formula & symmetry & system & method & volume per atom [Å^3/atom] & lab value \\
\hline
tetragonal OSZr & P4/nmm & +3% uniaxial strain along [110] & r2SCAN & 14.0 & unstrained OSZr (P213): volume = 15.40 Å³/atom (diffraction) \\
hexagonal ISbW & P6̄m2 & - & LDA & 22.8 & - \\